DFT results

According to r2SCAN+U, Ca3Cr2Si3O12 (Ia-3d) has a cell volume per atom of 10.8 Å^3/atom. In experiments on Ca3Cr2Si3O12 (Ia-3d), the volume is 10.79 Å³/atom (diffraction).

At the HSE06 level, Hg2S2O6 (R-3) shows a calculated E_gap of 3.39 eV.

According to r2SCAN+U, KAgMnO3 (P21/m) has a maximum on-site magnetic moment of 2.59 μB, a volume magnetization μ_0M of 0.00 T and an energy by which FM order is favored over the best competing order of -71.7 meV per magnetic atom.

According to r2SCAN, InGd2 (P63/mmc) has an E_f of -0.48 eV per atom.

At the r2SCAN level, Li2TiGeO5 (P4/nmm) shows a shear modulus μ of 57 GPa and an elastic modulus of 144 GPa.

According to r2SCAN, NiPrTeO6 (Pna21) (remark: 4f moments left out; the magnetic order is undecided) has a maximum on-site magnetic moment of 0.93 μB, a volume magnetization μ_0M of 0.11 T and an energy by which FM order is favored over the best competing order of 0.0 meV per magnetic atom.

According to PBE, EuNaCs2Cl6 (Fm-3m) has a maximum on-site magnetic moment of 6.18 μB, a volume magnetization μ_0M of 0.21 T, an absolute value of the spin polarization at E_F of 100 % and an energy by which FM order is favored over the best competing order of 2 meV per magnetic atom.

According to PBE, FeCuBaF7 (Imma) has an E_f of -2.49 eV per atom.

At the r2SCAN level, LuOCl (Pmmn) shows a cell volume per atom of 21.6 Å^3/atom.

According to HSE06, LiBi2O6I (R3) has a calculated min. direct gap of 3.68 eV.

According to r2SCAN, ordered VI0.5Br1.5 (Pc) has a cell volume per atom of 26.6 Å^3/atom.

According to r2SCAN+rVV10, CuRb2AsSe4 (Fddd) has a total magnetic moment per atom of 0.00 μB/atom.

At the r2SCAN level, WFe2O6 (Pbcn) shows a calculated min. direct gap of 1.27 eV.

According to r2SCAN, a neutral vacant nickel site (VNi) in IrNiW (P21/m) has a total magnetic moment difference (cell with one vacancy minus perfect cell) of 0.00 μB.

According to r2SCAN, ThSrF6 (Cmmm) has a crystal density of 6.60 g/cc, an E_compound − E_competing phases of -27 meV/atom and a cohesive energy of 6.03 eV per atom.

At the r2SCAN level, AlOHF2 (Cc) shows an E_f of -2.94 eV per atom.

According to r2SCAN+U+rVV10, Sr2MnSbO6 (I4/m) has a maximum on-site magnetic moment of 3.33 μB, a volume magnetization μ_0M of 0.38 T and an energy by which FM order is favored over the best competing order of 8 meV per magnetic atom.

At the r2SCAN level, InPd5Er2 (P4/mmm) (remark: 4f moments left out) shows a total magnetic moment per atom of 0.00 μB/atom.

According to r2SCAN, Mg2NiH4 (P-42m) has an E_f of -0.17 eV per atom.

According to r2SCAN, CsTaTe3 (C2221) has a crystal density of 6.20 g/cc, a cohesive energy of 3.84 eV per atom and a DOS at the Fermi level of 0.257 per eV per atom.

At the r2SCAN level, YCoSi3 (I4mm) shows an E_f of -0.62 eV per atom.

At the PBE level, MgSrGe (P4/nmm) shows a cell volume per atom of 26.6 Å^3/atom.

At the r2SCAN level, zinc-blende CuBr shows a crystal density of 5.27 g/cc, an E_compound − E_competing phases of 48 meV/atom and a cohesive energy of 2.94 eV per atom. As measured, it has a density of 5.1 g/cm³ and a cohesive energy of 133 kcal/mol, or 2.88 eV per atom (four-coordinate structure).

According to r2SCAN+U, WMnCa2O6 (R3) has a crystal density of 5.58 g/cc and an E_compound − E_competing phases of 25 meV/atom.